DFT results

We ran PET-MAD-S 1.6 (machine-learned potential) on Hf2TaNbN4 (hafnium tantalum niobium nitride) (P3m1) (P3m1 order with 10% unlike pairs) and found that its GH is 181.3 GPa, its polycrystalline Young's modulus (Hill) is 436.3 GPa, its C11 is 493.5 GPa, its C12 is 146.3 GPa, its C13 is 94.19 GPa and its C33 is 548.1 GPa.

We ran optB88-vdW on OSb2Se2 (P4/nmm) (-2% uniaxial strain along [100]) and found that its calculated bandgap energy is 0.0 eV.

When Ni3Pd (Fm-3m) is calculated with PBE, the volume per atom is 12 Å³ per atom.

When Sb10Te3 (R-3m) (+1.5% biaxial strain in the (0001) plane) is calculated with LAK, the calculated bandgap energy is 0.0 eV.

When α-N4Si3 (-2.25% biaxial strain in the (0001) plane) is calculated with HSE06, the calculated smallest valence-to-conduction band gap at the same k-point is 6.584 eV. In the lab, unstrained N4Si3 (P31c) shows an optical gap of 5.6 eV (powder, diffuse reflectance edge).

We ran r²SCAN on CsCrGeO4 (Pna21) and found that its highest spin magnetic moment among all atomic sites is 2.790 Bohr magnetons.

We ran GW (G0W0@LDA) on InAlPSb (Pmm2) (-3% uniaxial strain along [001]) and found that its calculated smallest valence-to-conduction band gap at the same k-point is 0.632 eV.

We ran PBE+D3(BJ) on ordered SnS1.5Se0.5 (Pmc2_1) and found that its electron band mass is 0.32 m_0.